Computed values

AlGaN2 (space group P3m1) by PBE0@PBE => computed minimum direct band gap 4.865 eV
thallium metavanadate (TlVO3) (space group Pbcm), (010) facet, film thickness 21.9 Å by r²SCAN => computed minimum direct band gap 3.033 eV
rubidium fluorosilicate (Rb2SiF6) (space group Fm-3m) by HSE06@PBE => computed minimum direct band gap 9.604 eV
α-quartz silicon dioxide (space group P3_121), (0001) facet, film thickness 5.5 Å by LDA => computed minimum direct band gap 3.582 eV; vs measured: bulk SiO2 (P42/mnm): optical gap = 8.75 eV (single crystal, 290 K, optical absorption threshold)
rhombohedral bismuth(III) selenide (space group R-3m) by PBE+rVV10L (remark: doubtful: the gap is so narrow that the bands may be crossed or inverted) => computed minimum direct band gap 0.112 eV; vs measured: band gap = 0.2 eV (trigonal layered, optical measurement)
In2Al3As5 (space group R3m), (11-20) surface, 8.3 Å film by LDA => computed minimum direct band gap 1.379 eV
SnBiSbTe4 (space group R-3m) by HSE06 => computed minimum direct band gap 0.640 eV
SnGeO4 (space group Pmn21) by HSE06 => computed minimum direct band gap 2.391 eV
InGaPAs (space group Cm), (010) facet, film thickness 8.1 Å by HSE06@PBE => computed minimum direct band gap 1.957 eV
rock-salt lanthanum arsenide (space group Fm-3m), (001) facet, film thickness 15.5 Å by PBE+SOC (remark: doubtful: the gap is so narrow that the bands may be crossed or inverted) => computed minimum direct band gap 0.016 eV
In2GaAs3 (space group P3m1), (11-20) facet, film thickness 8.5 Å by LDA => computed minimum direct band gap 0.924 eV
NaNO2 (space group Imm2), (010) surface, 10.8 Å film by PBEsol => computed minimum direct band gap 2.023 eV; vs measured: bulk NaNO2 (Imm2): optical gap = 3.14 eV (single crystal, 298 K, approximate, optical absorption edge)
SnBeS2 (space group Cm), sheet, 2 layers by HSE06@PBE => computed minimum direct band gap 3.220 eV
3R-tungsten disulphide (space group R3m), atomically thin sheet, 1 layer thick by GLLB-SC => computed minimum direct band gap 2.577 eV; vs measured: bulk WS2 (3R, R3m): smallest direct gap = 2.06 eV (77 K, A exciton transition energy, exciton binding not added)
Ge2SbAlS5 (space group P3m1) by HSE06@PBE (remark: doubtful: the step to a band edge, which was taken from another method's bands, may not hold here) => computed minimum direct band gap 0.993 eV
sodium hexachloroniobate (NaNbCl6) (space group P2_1/c), atomically thin sheet, 2-layer-thick film by LDA => computed minimum direct band gap 2.164 eV